Computed values

| Formula | Space group | System | Method | Largest atomic spin magnetic moment [μ_B] | expt. |
|---|---|---|---|---|---|
| Nb3Co3B | Fd-3m | - | DFT (PBE) | 1.030 | - |
| LiCrS2 | P-3m1 | fixed LiTiS2 cell | DFT (PBEsol) | 2.825 | unstrained LiCrS2 (P-3m1): ordered moment 2.26 μB (powder, for Cr, neutron diffraction) |